First-principles data

3R-niobium(IV) selenide / GFN1-xTB (tight binding) (remark: doubtful: it relaxed to a cell whose proportions differ from the given one's by over 8%) / cell volume per atom: 18 Å³/atom [experimental value: volume = 21.62 Å³/atom (diffraction)]
VWMo2Si8 (vanadium tungsten molybdenum silicide) in P4/mmm / rev-vdW-DF2 / cell volume per atom: 13 Å³/atom
Ta4Si2CN in P-3m1 / PBEsol / cell volume per atom: 13 Å³/atom
InAlTe3 (indium aluminum telluride) in Cmc21 / HSE06+D3(BJ) / cell volume per atom: 30 Å³/atom
Ge4S7Te in Pm / rVV10 / cell volume per atom: 22 Å³/atom
YNbN2 (yttrium niobium nitride) in R-3m / BLYP / cell volume per atom: 13 Å³/atom
LaLiAuAg in R3m / r²SCAN / cell volume per atom: 23 Å³/atom
gallia in R3m / r²SCAN / cell volume per atom: 10 Å³/atom [experimental value: Ga2O3 (C2/m): volume = 10.44 Å³/atom (273 K, diffraction)]